Simulation summary

DFT-HSE06 run on Ag₄AuSn in C2, monoclinic finished: atomic volume = 18.5 Å³/atom
rVV10 run on SrBi₂O₄ in C2/m, monoclinic finished: atomic volume = 18.5 Å³/atom
HSEsol+SOC run on RbKAuAs in Ama2, orthorhombic finished: atomic volume = 30.3 Å³/atom
DFT-PBEsol run on ordered Li₂ZrSe₁.₅S₁.₅ in Cm, monoclinic finished: atomic volume = 20.5 Å³/atom
revTPSS run on CdO in F4̄3m, cubic finished: atomic volume = 16.7 Å³/atom [experimental value: CdO (Fm-3m): volume 12.94 Å³/atom (diffraction)]
GAM run on Cr₂MoRh₆Pt₃ in C2/m, monoclinic finished: atomic volume = 14.6 Å³/atom
DFT-r2SCAN run on MgGeO₃ in R32, rhombohedral finished: atomic volume = 9.6 Å³/atom [experimental value: MgGeO3 (C2/c): volume 10.88 Å³/atom (293 K, diffraction)]
DFT-r2SCAN run on TaNbWRu in P4mm, tetragonal finished: atomic volume = 16.3 Å³/atom
PET-OMAD-S (machine-learned potential) run on NaTaN₂ in R3̄m, rhombohedral finished: atomic volume = 11.8 Å³/atom
DFT-r2SCAN run on Hf₃Sn in P6₃/mmc, hexagonal finished: atomic volume = 21.5 Å³/atom
DFT-PBEsol run on δ′-NbN in P63/mmc, -0.8% uniaxial strain along [0001] finished: atomic volume = 10.4 Å³/atom [experimental value: unstrained NbN (P63/mmc): volume 10.55 Å³/atom (diffraction)]
DFT-PBEsol run on ordered HgS₀.₂₅Se₀.₇₅ in Cm, monoclinic finished: atomic volume = 28.0 Å³/atom
DFT-r2SCAN run on CaYAgTe₃ in Cmcm, orthorhombic finished: atomic volume = 29.9 Å³/atom
DFT-r2SCAN run on Zn3S2Te in P3m1, -1% biaxial strain in the (0001) plane finished: atomic volume = 22.1 Å³/atom
SevenNet-l3i5 (machine-learned potential) run on Cu3Rh2Pt in P3m1 finished: atomic volume = 13.6 Å³/atom
HSE03 run on La₄Sc in R3̄m, rhombohedral, at 1 GPa finished: atomic volume = 34.3 Å³/atom
DFT-PBEsol run on ordered MgAl₀.₇₅Ga₀.₂₅AsO in P1, triclinic finished: atomic volume = 16.6 Å³/atom
DFT-r2SCAN run on Pb₄SnTe₅ in C2/m, monoclinic finished: atomic volume = 34.4 Å³/atom
DFT-HSE06 run on Ag₂CuIn in I4/mmm, tetragonal finished: atomic volume = 17.3 Å³/atom
MACE-MPA-0 (machine-learned potential) run on TiCu₂Ag in P4mm, tetragonal finished: atomic volume = 14.8 Å³/atom
PET-OMat-S (machine-learned potential) run on SrNi₂Si₂ in I4/mmm, tetragonal finished: atomic volume = 16.6 Å³/atom
DFT (LDA) run on ZrSn₂S₅Se in P3m1, trigonal finished: atomic volume = 21.8 Å³/atom
optB88-vdW run on B8 AlAs finished: atomic volume = 19.2 Å³/atom [experimental value: AlAs (F-43m): volume 22.67 Å³/atom (diffraction)]
PET-OMAD-S (machine-learned potential) run on ordered Mg₀.₅Cd₀.₅Se in Pmn2₁, orthorhombic finished: atomic volume = 25.0 Å³/atom